DFT results

| crystal | symmetry | case | functional | remark | result | expt. |
|---|---|---|---|---|---|---|
| Pt₂CuAl | Fm3̄m | - | optPBE-vdW | - | volume 14 Å³ per atom | - |
| Ca₂RuIrGaSi | Pmm2 | +6.75% shear strain between [010] and [100] | r2SCAN | - | lowest optical phonon at the zone centre (negative if imaginary) 123.1 cm⁻¹ | - |
| Mg₂ZnIn | Cmmm | - | HSE06 | doubtful: it includes the strain energy of another functional's geometry | formation energy -0.1 eV per atom | - |
| TiTe | Pnma | - | MACE-MPA-0 (machine-learned potential) | - | volume 21 Å³ per atom | TiTe (P63/mmc): volume = 20.34 Å³/atom (diffraction) |
| KLi₂Bi | Pmmn | - | PBEsol | - | hole mass (harmonic mean over directions) 0.156 m_e; shear modulus (Hill average) 10.73 GPa; Young's modulus (Hill average) 26.33 GPa; highest zone-centre vibration of the computed cell 374.6 cm⁻¹; Poisson's ratio (Hill average) 0.227; longitudinal speed of sound in a polycrystal 2.808 km/s | - |
| Zn₄AsPN₆ | Cm | +2% biaxial strain in the (010) plane, other dimensions held | HSE06 | - | calculated band gap 3.2 eV | - |
| Sr₂TlInBr₅Cl | P1 | - | r2SCAN | - | lowest optical phonon at the zone centre (negative if imaginary) 34.65 cm⁻¹; mean electronic relative permittivity 3.241; long-wavelength refractive index (mean over directions) 1.800 | - |
| Ba3GaN3 | P63/m | - | r2SCAN | - | lowest optical phonon at the zone centre (negative if imaginary) 67.15 cm⁻¹; mean lattice thermal conductivity at 300 K 2.382 W/(m K); lattice thermal conductivity across the c axis at 300 K 1.873 W/(m K); lattice thermal conductivity along the c axis at 300 K 3.400 W/(m K); mean lattice thermal conductivity at 300 K with a single isotope of each element 2.387 W/(m K) | - |